Simulation summary

Formula  Symmetry  Method  Result  measured
triclinic (H3O)Cs2(HSO4)(SO4)·H2O  P1, No. 1  DFT-r2SCAN  theoretical energy band gap 5.7 eV  -
rhombohedral TiVMoB7  R-3m, No. 166  DFT-r2SCAN  average volume per atom 8 Å³/atom  -
tetragonal BaFeI4  I-42m, No. 121  DFT-r2SCAN  crystallographic density D_x 4.45 g/cm³; signed distance to the hull of all other phases (positive above) 49 meV atom⁻¹; cohesive energy per atom 3.14 eV atom⁻¹  -
SrZn2  P-62m  DFT-r2SCAN  formation energy from the elements -0.1 eV atom⁻¹  -
monoclinic LuYTaVO8  P2, No. 3  DFT-r2SCAN  average volume per atom 12 Å³/atom  -
orthorhombic CuFeSe2  Fmm2, No. 42  DFT-r2SCAN  average volume per atom 21 Å³/atom  CuFeSe2 (P-42c): volume = 21.12 Å³/atom (diffraction)
monoclinic KTaS3  P2_1/m, No. 11  DFT-HSE06  theoretical lowest direct bandgap 1.47 eV  -
orthorhombic FeO2H  Pnnm, No. 58  DFT-PBE  maximum magnetic moment on an individual atom 3.51 μB; net magnetization 0.00 T; absolute value of the spin polarization at E_F 0.0 %; energy of the lowest non-ferromagnetic order relative to the ferromagnetic state -60 meV per magnetic atom  FeO2H (goethite, Pnma): ordered moment = 3.8 μB (for Fe), saturation magnetisation = 0.0025 T (weak parasitic ferromagnetism, approximate)